[r2SCAN meta-GGA] LaZrSbO6 (P312): computed band gap = 3.98 eV
[HSE06 hybrid DFT] ZrCd (P4/nmm, No. 129), (110) slab, film thickness 4.3 Å: computed band gap = 0.00 eV
[HSE06 hybrid DFT] RbK2Nb3O9 (P3m1, No. 156): computed band gap = 4.02 eV
[DFT-LDA] Pb6S5 (C2/m, No. 12): computed band gap = 0.00 eV
[DFT (PBEsol)] Mg2Cr2O7 (C2/m), (110) surface, 14.8 Å film: computed band gap = 0.39 eV
[r2SCAN meta-GGA] Mg2Cd2HgS5 (Cm, No. 8), (010) slab, film thickness 8.2 Å: computed band gap = 2.43 eV
[HSE12] MgH2OCl2 (Pnma), (001) surface, 16.9 Å film: computed band gap = 3.73 eV
[r2SCAN meta-GGA] Y2RhPd (I4/mmm, No. 139): computed band gap = 0.00 eV
[DFT-LDA] Ag2PO4 (Fddd, No. 70): computed band gap = 0.00 eV
[r2SCAN+D3(BJ)] YNb2O6 (C2/m, No. 12), (010) slab, film thickness 5.7 Å: computed band gap = 0.00 eV
[HSE06 hybrid DFT] RhGa3 (P4_2/mnm, No. 136), (100) slab, film thickness 6.5 Å: computed band gap = 0.00 eV
[r2SCAN meta-GGA] Cr3Pd7 (C2/m, No. 12), (100) slab, film thickness 13.5 Å (remark: not the ground state): computed band gap = 0.00 eV
[DFT (PBEsol)] Lu4PdPt3Si4 (C2, No. 5) (remark: doubtful: it relaxed to a cell whose proportions differ from the given one's by over 8%): computed band gap = 0.00 eV
[HSE12s] Ag2HgGeTe4 (I-42m, No. 121), (100) slab, film thickness 15.8 Å: computed band gap = 1.03 eV
[HSE06 hybrid DFT] Ru3Ga2Al, slab cut parallel to the (010) plane, t_film ≈ 13 Å, surface ∥ parent {110}_cubic, outermost Ga → In: computed band gap = 0.00 eV
[HSE06 hybrid DFT] InGaSb2 (Pmc21), (110) surface, 3.9 Å film: computed band gap = 1.82 eV [experiment: bulk Ga0.5In0.5Sb (alloy, F-43m): band gap = 0.34 eV]
[r2SCAN+SOC] HfTa2MoC3 (R3m, No. 160), (11-20) slab, film thickness 7.8 Å: computed band gap = 0.00 eV
[HSE06 hybrid DFT] PbBiSbO6 (P312, No. 149): computed band gap = 2.09 eV
[HSE06 hybrid DFT] Ra2LaOsO6 (Fm-3m, No. 225) (remark: not the ground state): computed band gap = 1.86 eV
[HISS] LaPd2Ga (R-3m), (10-10) surface, 7.6 Å film: computed band gap = 0.00 eV
[vdW-DF-cx] Ag7Sn3 (C2/m, No. 12): computed band gap = 0.00 eV
[r2SCAN meta-GGA] Ti4IrRh (P4/mmm, No. 123), (101) slab, film thickness 5.8 Å: computed band gap = 0.00 eV
[DFT (PBEsol)] neodymium oxysulfide (Nd2O2S) (P-3m1, No. 164), (11-20) slab, film thickness 3.9 Å (remark: doubtful: the gap is so narrow that the bands may be crossed or inverted): computed band gap = 0.13 eV [experiment: bulk Nd2O2S (P-3m1): optical gap = 4.28 eV (at an unstated temperature)]
[PBE0] Nb2Ir2GaSb (I-42d, No. 122): computed band gap = 1.64 eV
[HISS] AgCuF6 (R-3, No. 148): computed band gap = 3.43 eV
[r2SCAN meta-GGA] Ag4Sn2Se5 (R-3m, No. 166), (10-11) slab, film thickness 3.6 Å: computed band gap = 0.00 eV
[BEEF-vdW] Ca2Pd2Ga (C2/c, No. 15), (100) slab, film thickness 19.1 Å: computed band gap = 0.00 eV
[HSE06 hybrid DFT] La5Ag4 (C2/m, No. 12), (010) slab, film thickness 6.0 Å: computed band gap = 0.00 eV
[DFT (PBEsol)] Mn2Ga2Si (P-3m1), (0001) surface, 10.0 Å film: computed band gap = 0.00 eV
[vdW-DF3-opt2] Al2PN (P4/mmm, No. 123): computed band gap = 0.00 eV
[DFT (PBEsol)] Ba2Sn2S3O3 (Fmmm): computed band gap = 0.00 eV
[HSE12] SrIrBN (P4/nmm, No. 129), (100) slab, film thickness 16.9 Å: computed band gap = 0.00 eV